Within DFT-PBEsol, B2 RuGa (Pm-3m) is found to have a bulk modulus B of 228 GPa.
ordered TiSi$_{0.5}$Ge$_{0.5}$ (Pmmm) was studied in WC (remark: doubtful: it includes the strain energy of another functional's geometry), where its E$_{form}$ equals -0.5 eV/atom.
PbSnZr$_{2}$O$_{6}$ (R3m) was studied in SevenNet-0 (machine-learned potential), where its elastic modulus C$_{44}$ equals 29.51 GPa.
Within PBE+D3(BJ), Sn3SSe5 (P3m1) is found to have an average electron effective mass of 0.28 m_0.
Within DFT-PBEsol, a two-dimensional structure of HfSnSe$_{10}$ (remark: doubtful) is found to have a work function φ of 5.3 eV.
Within DFT-PBE, TaVN$_{2}$ (P3m1) (-1% (0001) biaxial strain) is found to have a V/N of 12 Å^3/atom.
Within PET-OMAD-S (machine-learned potential), thortveitite-type Y$_{2}$Si$_{2}$O$_{7}$ is found to have a Hill shear modulus of 59.31 GPa, an E$_{VRH}$ of 156.0 GPa, a Poisson's ratio (Hill) of 0.315, a speed of sound (longitudinal, polycrystalline) of 7.380 km s⁻¹, a S-wave velocity of the polycrystalline material of 3.835 km s⁻¹ and an elastic-constant Debye temperature T$_{D}$ of 544.1 K. In the lab, it shows a shear modulus of 65 GPa, a Young's modulus of 170 GPa and a Poisson's ratio of 0.32.
PbGeSSe (Pmc2$_{1}$) (-0.5% (010) biaxial strain) was studied in DFT (LDA), where its directional harmonic mean hole mass ⟨1/m$_{h}$*⟩⁻¹ equals 0.498 m_0.
Within DFT-PBE, 2H-Au (sheared by +5.4% between the [1$\bar{1}$00] and [0001] axes) (remark: doubtful) is found to have a strain-induced change in total energy of 3.955 meV atom⁻¹.
Within DFT-PBE, SnSiO4 (F-43m) is found to have a density of 2.550 g/cc, a mean nearest-neighbor separation of 1.678 Å, a unit-cell parameter a of 8.188 Å and a mean bond length between the Sn site and its 4 nearest neighbours of 1.915 Å.
Within DFT-PBEsol, Y2ScAlO6 (P-6m2) (at 9 GPa) is found to have a V/N of 12 Å^3/atom.
Within PET-OMAD-S (machine-learned potential), AuPd$_{2}$ (P$\bar{3}$m1) is found to have a V/N of 15 Å^3/atom.
Within r2SCAN+D3(BJ), ordered GaAs$_{0.4}$Sb$_{0.6}$ (R3m) ([0001] axis strained uniaxially by +3%) is found to have a V/N of 27 Å^3/atom.
CdAl$_{2}$SnO$_{6}$ (P$\bar{3}$m1) was studied in r2SCAN+D3(BJ), where its unit-cell parameter a equals 3.155 Å, its lattice constant c equals 13.37 Å, its density equals 5.492 g/cc, its mean nearest-neighbor separation equals 1.905 Å, its shortest bond length from Al to its first coordination sphere equals 1.695 Å and its longest Al–X distance (X = first-shell neighbor) equals 1.885 Å.
Within DFT-PBE, a sheet of NbSSe (remark: doubtful) is found to have a work function φ of 5.6 eV.
Na$_{5}$Sr$_{2}$As$_{3}$ (I4/mmm) was studied in MACE-MPA-0 (machine-learned potential), where its bulk modulus B equals 26 GPa.
Within DFT (LDA), PbGeAs$_{2}$ (R3m) is found to have an E$_{form}$ of 0.1 eV/atom.
Within PBE0, RbMgBi (P4/nmm) (in the unit cell of KMgBi) is found to have a calculated E$_{g}$ of 1.8 eV.
Mn3GaN (Pm-3m) (spins ferromagnetic) was studied in DFT-PBEsol, where its net magnetic moment μ equals 0.6 μB per atom.
Within DFT-PBEsol, WVSi$_{4}$ (I4$_{1}$/amd) is found to have a density of states N(E) averaged over approximately E$_{F}$ ± 0.4 eV of 0.325 states/eV per atom.
Within DFT-PBEsol, SrTiO3 (P4mm) (-0.8% biaxial strain in the (001) plane) is found to have an average electron effective mass of 0.55 m_0. Experimentally, SrTiO3 (Pm-3m) has an electron mass of 1.5 mₑ (a cyclotron mass, at a low temperature, by quantum oscillations, on electron-doped single crystals).
Y2GaSn2Bi (Amm2) was studied in DFT-PBE, where its unit-cell parameter a equals 6.493 Å, its cell length b equals 4.409 Å, its lattice constant c equals 11.21 Å, its density equals 7.179 g/cc and its mean nearest-neighbor separation equals 3.038 Å.
Within PET-OMat-S (machine-learned potential), KLi$_{2}$BN$_{2}$ (I4/mmm) is found to have a bulk modulus B of 57 GPa.
antiperovskite Sc3AlC (Pm-3m) was studied in DFT-PBEsol, where its V/N equals 18 Å^3/atom.